ZnO (space group F-43m), (110) surface, 4.8 Å film by PBEsol+D3 → calculated lowest direct band-gap energy E_dir 1.754 eV; vs measured: bulk ZnO (zinc blende, F-43m): band gap 3.27 eV
AlSb (space group F-43m) by RPBE → calculated lowest direct band-gap energy E_dir 1.644 eV; vs measured: smallest direct gap 2.32 eV
Ge2N2O(010) surface (space group Cmc21), 11.6 Å film by PBE+D3(BJ) → calculated lowest direct band-gap energy E_dir 1.937 eV
BaSrO2(110) surface (space group P4/mmm), 8.0 Å film by PBE0@PBE → calculated lowest direct band-gap energy E_dir 3.833 eV
SiO2 (space group R32) by PBE → calculated lowest direct band-gap energy E_dir 5.569 eV; vs measured: SiO2 (P42/mnm): optical gap 8.75 eV (single crystal, 290 K, optical absorption threshold)
α-germanium selenide by HSE06@PBE → calculated lowest direct band-gap energy E_dir 1.322 eV; vs measured: smallest direct gap 1.21 eV (orthorhombic layered, 300 K, photoreflectance)
silicon (Si) by PBEsol → calculated lowest direct band-gap energy E_dir 2.518 eV; vs measured: smallest direct gap 3.4 eV (298 K, at Γ)
beta-gallium oxide(100) surface, 17.9 Å film by WC → calculated lowest direct band-gap energy E_dir 2.112 eV; vs measured: bulk Ga2O3 (β, C2/m): smallest direct gap 4.9 eV (ARPES)
Sn3PtSe8 (space group C2/m), sheet, 1 layer by vdW-DF-cx → calculated lowest direct band-gap energy E_dir 0.891 eV
HfZrO4 (space group Pmmn), (100) surface, 7.1 Å film by r2SCAN → calculated lowest direct band-gap energy E_dir 4.091 eV
wurtzite magnesium oxide by rev-vdW-DF2 → calculated lowest direct band-gap energy E_dir 3.519 eV; vs measured: MgO (Fm-3m): band gap 7.8 eV
K2PtC2, (11-20) slab, about 10 Å thick (on the ordered crystal's own axes), with Rb for the outermost K by TPSS → calculated lowest direct band-gap energy E_dir 0.773 eV
Zn2NCl (space group Pna21) by PBEsol → calculated lowest direct band-gap energy E_dir 2.103 eV; vs measured: band gap 3.21 eV
MgZn3O4(11-20) surface (space group P3m1), 4.9 Å film by PBE+D3(BJ) → calculated lowest direct band-gap energy E_dir 2.147 eV; vs measured: MgZn3O4 (alloy, P63mc): band gap 3.83 eV (film, optical absorption)
strontium sulfide (SrS), (001) slab, about 9 Å thick by HSE06 → calculated lowest direct band-gap energy E_dir 3.428 eV
MgZnO2(010) surface (space group Pmc21), 11.2 Å film by HSE06@PBE → calculated lowest direct band-gap energy E_dir 3.512 eV; vs measured: MgZnO2 (alloy, P63mc): band gap 4.5 eV (film)
NaLi2H3(10-10) surface (space group P-3m1), 5.3 Å film by HSE06@PBE → calculated lowest direct band-gap energy E_dir 4.066 eV
yellow thallium iodide, two-dimensional crystal, 2 layers by LDA → calculated lowest direct band-gap energy E_dir 2.143 eV; vs measured: bulk TlI (Cmcm): band gap 2.79 eV
4H-silicon carbide by BLYP → calculated lowest direct band-gap energy E_dir 3.652 eV; vs measured: SiC (3C, F-43m): smallest direct gap 6.0 eV (298 K)
In3P2Sb (space group I-4m2) by HSE06+D3(BJ) → calculated lowest direct band-gap energy E_dir 0.768 eV
Rb2CaH4, (001) slab, about 15 Å thick by HSE06 → calculated lowest direct band-gap energy E_dir 4.301 eV
BiSbTe3 (space group R3m) by HSE06 → calculated lowest direct band-gap energy E_dir 0.319 eV
wurtzite magnesium telluride(11-20) surface, 11.4 Å film by LDA → calculated lowest direct band-gap energy E_dir 2.701 eV; vs measured: bulk MgTe (β, wurtzite, P63mc): band gap 3.49 eV (direct)
GaAlPSb(11-20) surface (space group P3m1), 4.1 Å film by r2SCAN → calculated lowest direct band-gap energy E_dir 1.950 eV
Mo2SeS3 (space group Cm), two-dimensional crystal, 1 layer by LDA → calculated lowest direct band-gap energy E_dir 1.711 eV
1T-tin disulfide, two-dimensional crystal, 4 layers by PBE+D3(BJ) → calculated lowest direct band-gap energy E_dir 1.689 eV; vs measured: bulk SnS2 (P-3m1): smallest direct gap 2.88 eV (optical measurement)
Al4P2AsSb(010) surface (space group Cm), 4.1 Å film by HSE06 → calculated lowest direct band-gap energy E_dir 2.773 eV
GST (Ge2Sb2Te5) (space group Cm), (010) slab, 9.0 Å film by HSE06 → calculated lowest direct band-gap energy E_dir 0.174 eV; vs measured: bulk Ge2Sb2Te5 (alloy, P-3m1): optical gap 0.57 eV (optical measurement)
AlBN2(010) surface (space group Cm), 5.3 Å film by optB88-vdW → calculated lowest direct band-gap energy E_dir 2.014 eV
chalcopyrite CuGaS2 (space group I-42d), (110) surface, 5.6 Å film by r2SCAN → calculated lowest direct band-gap energy E_dir 1.538 eV; vs measured: bulk CuGaS2 (I-42d): band gap 2.43 eV
PbSnSeTe(11-20) surface (space group R3m), 8.9 Å film by HSE06@PBE → calculated lowest direct band-gap energy E_dir 1.317 eV
TiSiC2 (space group P63mc), (11-20) surface, 6.4 Å film by PBEsol → calculated lowest direct band-gap energy E_dir 0.882 eV